Computed values

Task: estimate the PET-MAD-S 1.6 (machine-learned potential) result for Cd₂Th in P6/mmm, no. 191.
Answer: average volume per atom 25.2 A^3/atom

Task: estimate the PET-MAD-S 1.6+D3(BJ) (machine-learned potential) result for CaF₂ (calcium fluoride) in P4₂/mnm, no. 136.
Answer: average volume per atom 15.8 A^3/atom
Measurements on CaF2 (Fm-3m) find a volume of 13.59 Å³/atom (diffraction).

Task: estimate the DFT (PBE) result for LuNaO₂ in I4₁/amd, no. 141.
Answer: average volume per atom 12.9 A^3/atom

Task: estimate the PET-OMat-S (machine-learned potential) result for L12 Pd₃Fe.
Answer: average volume per atom 14.7 A^3/atom

Q: What does DFT-LDA give for In2Ga4As5P in Cm?
A: The average volume per atom is 23.8 A^3/atom.

Task: estimate the r2SCAN meta-GGA result for Nb5VAs2 in P-4m2.
Answer: average volume per atom 16.3 A^3/atom

Q: What does MACE-MPA-0 (machine-learned potential) give for Al₂VMn₃B₄ in Cm, no. 8?
A: The average volume per atom is 9.3 A^3/atom.

Q: What does PBE+D3(BJ) give for HfSbCl in P3m1, no. 156?
A: The average volume per atom is 23.1 A^3/atom.